First-principles data

* tetragonal Hf2TiSi2 (hafnium titanium silicide) in P4/mbm, #127, (201) surface plane: DFT (r2SCAN) γ_surf 2.1 J/m^2
* Ga5P3Te3 in Pc: r²SCAN+rVV10 computed band gap E_g 0.4 eV
* tetragonal Fe-Ni-Ga compound Fe2Ni5Ga in P4/mmm, #123: DFT (r2SCAN) formation energy per atom -0.2 eV/atom
* tetragonal LaCoPO in P4/nmm, #129: DFT (r2SCAN) (remark: the magnetic order is undecided) magnetization M 0.1 μB per atom; vs measured: saturation moment per atom 0.075 μB (1111-type tetragonal, powder, 5 K, SQUID dc magnetization)
* (10-3) monoclinic Hf-Co-In compound Hf4Co2In5 surface in P2/m, #10: DFT (r2SCAN) γ_surf 1.4 J/m^2
* orthorhombic K-Sn-Bi compound K2SnBi in Pbcm, #57: r²SCAN+rVV10 formation energy per atom -0.5 eV/atom
* triclinic Ba3Bi2RuO9 (barium bismuth ruthenium oxide) in P-1, #2: DFT (r2SCAN) maximum magnetic moment on an individual atom 1.62 μB, J_s 0.00 T, energetic preference for ferromagnetism over the lowest-lying alternative ordering -12 meV per magnetic atom
* ScPt2Si in Cmcm, (112) surface: DFT (r2SCAN) workfunction 4.6 eV
* hexagonal Sb2Te in P-3m1, (0001) surface: vdW-DF3-opt2 γ_surf 0.2 J/m^2
* Mg8Be7SnTe16 in I-4, (105) surface: DFT (r2SCAN) (remark: may be polar) γ_surf 0.5 J/m^2
* clinopyroxene ZnSiO3 in C2/c, species: O2: DFT (r2SCAN) energy required to liberate one O2 molecule 6.78 eV per molecule, relative mass loss Δm/m_0 for the first O2 release step 11.3 %
* orthorhombic SrAlSiN3 in Pmc2_1, #26: r²SCAN+U ΔSCF, scaled to measurement energy of the first 4f→5d absorption band of Ce³⁺ 2.68 eV, emission energy E_em of the 5d → 4f transition of Ce³⁺ 2.26 eV
* hexagonal Sc2InC (scandium indium carbide) in P6_3/mmc, #194: DFT (r2SCAN) cell volume per atom 19 A^3/atom
* SiO2 in Fd-3m: DFT (r2SCAN) magnetization M 0.0 μB per atom
* tetragonal Pt-Cu compound PtCu2 in I4_1/amd, #141: r²SCAN+rVV10 magnetization M 0.0 μB per atom
* Ga3TeS3 in I-43m, (100) surface: DFT (r2SCAN) adsorption energy of intact H2O (r²SCAN) -0.73 eV
* triclinic Ba7CaLa16Cu4Pt4O40 in P1, #1: r²SCAN+U formation energy per atom -3.0 eV/atom
* ZnGa2SiN4 in I-42m: hybrid DFT (HSE06) computed smallest direct gap 3.94 eV, computed band gap with SOC 3.94 eV
* cubic Ca3InO (calcium indium oxide) in Pm-3m, #221, (100) surface plane: DFT (r2SCAN) (remark: on the Ca2O side of (100), N next to Ca, H to O) dissociative chemisorption energy of NH3 with fragments on neighbouring sites at the r²SCAN level -0.13 eV
* rhombohedral CdGaPS in R3m, #160: HSE06+D3 magnetization M 0.0 μB per atom
* Ba3CdTa2O9 in P-3m1: r²SCAN (on a learned potential's structures, which DFT didn't relax again where its forces were small, with any size correction from that potential's own relaxations) 3D O vacancy migration barrier 1.81 eV
* Pt2Ge5 in C2/c, interstitial F: DFT (r2SCAN) change in cell volume induced by one extra fluorine atom 11.7 Å^3, net spin moment change of the simulation cell after inserting one fluorine atom 0.00 μB
* tetragonal Sc-Ni-In compound Sc8NiIn23 in P4/mmm, #123: DFT (r2SCAN) bulk modulus B_0 69 GPa
* Co4GeB in Pnma: DFT (r2SCAN) lowest antisite pair formation energy 1.51 eV